{"compound": "NbMoPt2", "space_group": "Pmm2", "method": "PBEsol+SOC", "electronic DOS in a window of about ±0.2 eV centered on the Fermi energy [states/eV per atom]": 0.542, "Fermi velocity averaged over the Fermi surface [10⁵ m/s]": 4.726}
{"compound": "YMn2O4", "space_group": "C2/c", "system": "biaxially strained by +2% in the (001) plane", "method": "DFT-PBE", "remark": "not the ground state", "calculated E_gap [eV]": 0.5}
{"compound": "Ba2VNbO6", "space_group": "P4/mmm", "method": "DFT-r2SCAN", "electronic DOS in a window of about ±0.2 eV centered on the Fermi energy [states/eV per atom]": 0.238, "spin polarisation near the Fermi level [%]": 84.81}
{"compound": "HgZnTe2", "space_group": "P3m1", "method": "WC", "mean atomic volume [A^3/atom]": 31}
{"compound": "GaAl2As3", "space_group": "P3m1", "method": "GW (G₀W₀@PBE)", "calculated lowest direct bandgap [eV]": 1.869}
{"compound": "TaNb2C3", "space_group": "P-6m2", "system": "+1.2% biaxial strain in the (0001) plane", "method": "DFT-PBEsol", "calculated E_gap [eV]": 0.0}
{"compound": "SnGe4Se5", "space_group": "R3m", "method": "revPBE", "ΔE_f [eV per atom]": -0.3}
{"compound": "Ba2TiSnO6", "space_group": "Fm-3m", "method": "DFT-PBEsol", "mean atomic volume [A^3/atom]": 13}
{"compound": "Pb2TiMnO6", "space_group": "P4/mmm", "method": "DFT-r2SCAN", "magnetic moment per atom [μB per atom]": 0.3}
{"compound": "TiMoTe4", "space_group": "P2_1/m", "system": "biaxially strained by -3% in the (001) plane", "method": "DFT (LDA)", "calculated E_gap [eV]": 0.0}
{"compound": "TiOCl", "space_group": "Pmmn", "method": "r²SCAN+D3(BJ)", "mean atomic volume [A^3/atom]": 16, "lab value": "volume = 17.14 Å³/atom (diffraction)"}
{"compound": "Zn3InAlO6", "space_group": "R3m", "system": "at 6 GPa", "method": "DFT-PBEsol", "relative change in volume ΔV/V_0 [%]": -3.819}
{"compound": "BaSrTi2O6", "space_group": "Fm-3m", "method": "rigid-ion Morse (force field)", "bulk modulus B_0 [GPa]": 165}
{"compound": "perovskite-type RbNbO3", "space_group": "Amm2", "system": "-4.5% biaxial (001) strain at constant perpendicular cell length", "method": "DFT-PBEsol", "remark": "without LO-TO splitting", "highest-frequency Γ mode without LO–TO splitting [cm-1]": 633}
{"compound": "TaNb4N5", "space_group": "P-6m2", "system": "+2% strain applied along the [11-20] axis", "method": "DFT-r2SCAN", "lattice parameter a [Å]": 2.951, "c lattice constant [Å]": 14.36, "ρ [g/cm^3]": 9.421, "mean nearest-neighbour distance [Å]": 2.221, "shortest bond length from Ta to its first coordination sphere [Å]": 2.216, "d_max from Ta to its first coordination shell [Å]": 2.239}
{"compound": "Pd6Ge2Si", "space_group": "P-6", "method": "SCAN", "mean atomic volume [A^3/atom]": 15}